Calculated properties

Calculations on AlIn₂YN₄ in I4/mmm with DFT (PBE) yield an enthalpy of formation of -0.4 eV/atom. Calculations on β-Si3N4 in P63/m with DFT-LDA (remark: doubtful: it includes the strain energy of another functional's geometry) yield an enthalpy of formation of -1.5 eV/atom. Experimentally, it has a formation enthalpy of -828 kJ/mol (powder, 298.15 K, fluorine combustion calorimetry). Calculations on ordered Hf₀.₅Zr₀.₅O₂ in P2₁/c with DFT-LDA (remark: doubtful: it includes the strain energy of another functional's geometry) yield an enthalpy of formation of -3.9 eV/atom. With PET-MAD-S 1.6 (machine-learned potential), we obtain for AlPt₃Na in P6/mmm an enthalpy of formation of -0.6 eV/atom. Calculations on ordered Ti₀.₃₇₅Hf₀.₂₅Zr₀.₃₇₅Si in Pmm2 with PET-OMat-S (machine-learned potential) yield an enthalpy of formation of -0.5 eV/atom. Calculations on spinel SnZn₂O₄ with DFT (PBEsol) yield an enthalpy of formation of -1.5 eV/atom. With r2SCAN meta-GGA, we obtain for FeNiO₃ in R32 (remark: doubtful: it includes the strain energy of another functional's geometry) an enthalpy of formation of -1.3 eV/atom. Calculations on ordered In₀.₅Ga₀.₂₅Al₀.₂₅P in P3m1 with DFT (PBE) yield an enthalpy of formation of -0.3 eV/atom.